{"formula": "orthorhombic AlAuLi2As2", "sg": "Ibam, #72", "xc": "r²SCAN+rVV10", "V/N [Å^3/atom]": 17.9}
{"formula": "orthorhombic PdNa2As2", "sg": "Cmcm, #63", "xc": "r2SCAN", "electronic part of the relative permittivity (ε_el)": 13.27}
{"formula": "orthorhombic ZrDy2S4", "sg": "Cmmm, #65", "xc": "PBEsol", "remark": "4f moments left out", "net magnetic moment μ [μ_B/atom]": 0.00}
{"formula": "rhombohedral sodium magnesium fluoride", "sg": "R3c, #161", "xc": "r2SCAN", "formation energy [eV atom⁻¹]": -3.50, "experimental value": "NaMgF3 (Pnma): formation enthalpy = -1716 kJ/mol (298 K)"}
{"formula": "orthorhombic Rh2Ho3Ge3", "sg": "Cmcm, #63", "xc": "r²SCAN+rVV10, from the Fermi surface", "⟨ω_p⟩ [eV]": 2.97}
{"formula": "Cs3AuO", "sg": "Pm-3m", "xc": "r²SCAN+rVV10", "net magnetic moment μ [μ_B/atom]": 0.00}
{"formula": "tetragonal In2Zr", "sg": "I41/amd, #141", "xc": "r2SCAN", "transport spin polarisation P_t (negative for minority spin) [%]": 0.0, "minimum plasma energy ħω_p over all directions [eV]": 3.17, "ω_p (maximum over directions) [eV]": 3.59, "ρλ product [10⁻¹⁶ Ω m²]": 25.1, "ρλ along the best axis [10⁻¹⁶ Ω m²]": 22.4, "(ρλ)_max (worst axis) [10⁻¹⁶ Ω m²]": 33.2}
{"formula": "cubic K2RbAs", "sg": "Fm-3m, #225", "xc": "r²SCAN+rVV10 with independent particles and r²SCAN+rVV10's gap, where absorption reaches 1 per μm", "remark": "by direct transitions alone, 0.07 eV above the indirect gap", "optical absorption edge taken at α = 1 μm⁻¹ [eV]": 1.39}
{"formula": "cubic W3Ca2Cs2O12", "sg": "P213, #198", "xc": "r2SCAN", "remark": "without LO-TO splitting", "highest phonon wavenumber at q = 0 (without LO–TO splitting) [cm-1]": 983}
{"formula": "monoclinic Mo5NbK2S6", "sg": "Pm, #6", "xc": "r²SCAN+rVV10", "mass density [g/cm3]": 4.78, "ΔE vs. competing phases [meV per atom]": 63, "cohesive energy of the solid [eV atom⁻¹]": 5.02, "D(E_F) [per eV per atom]": 0.22}
{"formula": "tetragonal ZnCuNi", "sg": "P4mm, #99", "xc": "r2SCAN", "lowest principal resistivity ρ_min at 300 K (phonon scattering only) [μΩ·cm]": 3.16, "resistivity anisotropy ρ_max/ρ_min": 1.58, "ρ_ph(77 K) from Ziman's formula with r2SCAN [μΩ·cm]": 0.64, "r2SCAN phonon-limited TCR at 300 K [% per K]": 0.36, "Drude relaxation time at 300 K (r2SCAN) [fs]": 29.3, "Drude plasma frequency calculated with r2SCAN [eV]": 6.31}
{"formula": "trigonal CdGe5Te6", "sg": "P3m1, #156", "xc": "r²SCAN+rVV10", "formation energy [eV atom⁻¹]": -0.09}